[r2SCAN] Ir2Co3Ag (P3m1): volume per atom = 13 Å³ per atom
[r2SCAN] rhombohedral CdLaPSe (R-3m) (remark: doubtful: two programs disagree under PBEsol): volume per atom = 28 Å³ per atom
[PBEsol] Nb5W4Co (P4/mmm) (remark: not the ground state; doubtful): volume per atom = 16 Å³ per atom
[PET-OMat-S (machine-learned potential)] Ru4Cu3Al3 (Cm), +1.6% biaxial strain in the (001) plane: volume per atom = 13 Å³ per atom
[MACE-MPA-0 (machine-learned potential)] monoclinic AlBIn2N4 (Pm): volume per atom = 12 Å³ per atom
[MACE-MPA-0 (machine-learned potential)] hexagonal AuSn (P6/mmm) (remark: doubtful: it relaxed to a cell whose proportions differ from the given one's by over 8%): volume per atom = 25 Å³ per atom [expt.: AuSn (P63/mmc): volume 22.35 Å³/atom (diffraction)]
[PBEsol] Ba2LuScAu2Te6 (C2/m): volume per atom = 30 Å³ per atom
[PBEsol] tetragonal AlFe2Mn (P4/mmm): volume per atom = 12 Å³ per atom